With r2SCAN meta-GGA, we obtain for MgSb2 (Cmce) a density of 5.191 g/cm³, a mean distance to the nearest neighbour of 2.876 Å, a lattice constant a of 8.793 Å, a lattice constant b of 9.204 Å, a lattice constant c of 12.70 Å and a mean distance from the Sb site to its 2 nearest neighbours of 2.835 Å. Calculations on K$_{2}$CaPbI$_{6}$ (Fm-3m) with r2SCAN meta-GGA yield a mean electron mass of 0.36 electron masses. With SCAN+rVV10, we obtain for PdCoNi$_{4}$ (Pmmm) (remark: doubtful: it includes the strain energy of another functional's geometry) an energy of formation of 0.02 eV per atom. With TM, we obtain for Ac$_{2}$SH$_{4}$ (R-3m) a theoretical band gap of 2.77 eV. Calculations on Ru2Co2Al7 (C2/m) with MACE-MPA-0 (machine-learned potential) (remark: doubtful: it relaxed to a cell whose proportions differ from the given one's by over 8%) yield a lowest optical phonon at the zone centre (negative if imaginary) of 86.25 cm⁻¹. With GGA-PBEsol, we obtain for CaTiH5 (Imma) an energy of formation of -0.19 eV per atom. Calculations on CaNiF5 (Immm) with r2SCAN meta-GGA (remark: doubtful) yield a hole mass (harmonic mean over directions) of 1.290 m_e. With HSE06+D3, we obtain for CdSe (R-3m) (lattice parameters set to CdTe values) a mean distance to the nearest neighbour of 2.721 Å and a mean distance from the Se site to its 4 nearest neighbours of 2.743 Å. With r²SCAN+rVV10, we obtain for SiTe (Cmc2$_{1}$) (uniaxial strain ∥ [001]: +0.75%) (remark: doubtful) a hole mass (harmonic mean over directions) of 0.395 m_e. With GGA-PBEsol, we obtain for Sc4IrCo3 (P4/mmm) a volume of 15.0 Å³ per atom. Calculations on ordered Cs$_{0.5}$Na$_{0.5}$BiTi$_{2}$O$_{6}$ (Amm2) ((001) biaxial strain, ε = -0.5%) with HSE06 hybrid DFT yield a lattice constant a of 7.574 Å, a lattice constant b of 7.500 Å, a lattice constant c of 9.910 Å, a density of 5.648 g/cm³, a mean distance to the nearest neighbour of 1.958 Å and a shortest distance from Na to its first shell of neighbours of 2.453 Å. With TPSSh, we obtain for BaPbTe$_{2}$ (P4/mmm) a theoretical smallest direct gap of 1.765 eV. Calculations on Ba$_{3}$Sn$_{5}$ (Cmcm) ((001) biaxial strain, ε = +1%) with PBEsol+D3 yield a volume of 33.6 Å³ per atom. In the lab, unstrained Ba3Sn5 (Cmcm) shows a volume of 34.51 Å³/atom (diffraction). With GGA-PBEsol, we obtain for Ca$_{3}$V$_{2}$O$_{8}$ (C2) (lattice parameters set to Sr$_{3}$V$_{2}$O$_{8}$ values) a mean electron mass of 2.44 electron masses. With r2SCAN meta-GGA, we obtain for ordered Cs$_{0.5}$Rb$_{0.5}$MgBi (P4mm) an elastic Debye temperature of 145.8 K. With HSE06 hybrid DFT, we obtain for Pb$_{5}$ZnS$_{2}$Te$_{4}$ (Cm) a theoretical smallest direct gap of 1.544 eV. With GGA-PBEsol, we obtain for TaTcIrGa (P4$_{2}$/mmc) (lattice parameters set to TaTcIrAl values) a density of states within about 0.2 eV of the Fermi level of 0.146 states/eV per atom. With PET-OMat-S (machine-learned potential), we obtain for ScAgSi$_{2}$ (P4/nmm) a lowest optical phonon at the zone centre (negative if imaginary) of 41.28 cm⁻¹. Calculations on Ni$_{3}$AgInBi (P-6m2) with r2SCAN meta-GGA yield a volume of 16.2 Å³ per atom. Calculations on MnAu$_{4}$Zn$_{3}$ (I4/mmm) with WC yield a net moment of 0.50 μB per atom. Calculations on TiNi$_{5}$ (Cmmm) with MEAM (force field) yield a volume of 11.6 Å³ per atom. Calculations on CuAuSn8 (C222) (-0.8% biaxial strain in the (010) plane) with GGA-PBEsol yield an energy relative to the unstrained cell of 0.606 meV/atom and a mean in-plane stress, positive in tension of -0.327 GPa. With r2SCAN meta-GGA, we obtain for BaCdMnZn$_{2}$As$_{2}$O$_{2}$ (I4mm) an energy of formation of -1.14 eV per atom. Calculations on corundum-type In$_{2}$O$_{3}$ (R-3c) (uniaxial strain ∥ [1-100]: -1.5%) with HSE06 hybrid DFT (remark: doubtful) yield a hole mass (harmonic mean over directions) of 1.431 m_e.